| crystal | space group | case | theory | atomic volume [Å³ per atom] | measured |
|---|---|---|---|---|---|
| ordered GaSe0.75S0.25 | P3m1, No. 156 | - | PBE+D3(BJ) | 23.8 | - |
| rhombohedral Bi | R-3m | - | vdW-DF-C09 | 34.8 | volume = 35.07 Å³/atom (78 K, diffraction) |
| AlInMgO4 | Imma, No. 74 | uniaxial strain ε = -1% along [001] | BLYP | 12.0 | - |
| RhRu | R-3m, No. 166 | - | DFT (PBEsol) | 13.4 | - |
| Br6In2ScTl | Fm-3m, No. 225 | P = 8 GPa | DFT (PBEsol) | 28.8 | - |
| ordered In0.5AlGa0.5Se3 | Cm, No. 8 | - | DFT (PBE) | 26.6 | - |
| O6Si2Zr | C2, No. 5 | - | WC | 15.8 | - |
| ordered Mg0.4Zn0.6O | R3m, No. 160 | (0001) plane strained biaxially by -1.6% | DFT (PBE) | 12.1 | - |
| rhombohedral Sb2Se3 | - | - | rev-vdW-DF2 | 27.8 | Sb2Se3 (Pnma): volume = 26.92 Å³/atom (diffraction) |
| GeO8PbSi2 | P3, No. 143 | - | DFT (PBE) | 18.8 | - |
| Al2HgS4 | Fd-3m, No. 227 | - | DFT (PBE) | 20.1 | Al2HgS4 (I-4): volume = 22.07 Å³/atom (diffraction) |
| N11Na3V6 | P4bm, No. 100 | - | r²SCAN+D3(BJ) | 13.6 | - |